Compound; Symmetry; measured; Functional; Compression modulus [GPa]
hexagonal Hg2Ca; #191; -; r2SCAN meta-GGA; 46
Nb3CoB4; Immm; -; GGA-PBE; 241
HoB2C; Pbam; -; GGA-PBE; 183
hexagonal AlNiCe; #189; -; GGA-PBE; 90
C14 Ru2Sc; -; -; r2SCAN meta-GGA; 206
zinc-blende BePo; #216; -; r2SCAN+rVV10; 52
trigonal V5K3O14; #157; -; r2SCAN+rVV10; 49
alpha-Mg3Bi2; P-3m1; bulk modulus 38.4 GPa (resonant ultrasound spectroscopy); r2SCAN+rVV10; 42
hexagonal Cu3Rh2La; #191; -; r2SCAN meta-GGA; 135
orthorhombic Mo3Cr2O12; -; Mo3Cr2O12 (monoclinic P2_1/a (alpha), P21/c): bulk modulus 28.7 GPa (high-pressure synchrotron powder XRD); r2SCAN+U; 43
monoclinic ordered Cs0.5Li0.5F; #15; -; GGA-PBE; 26
tetragonal CoLaGe3; #107; -; r2SCAN meta-GGA; 103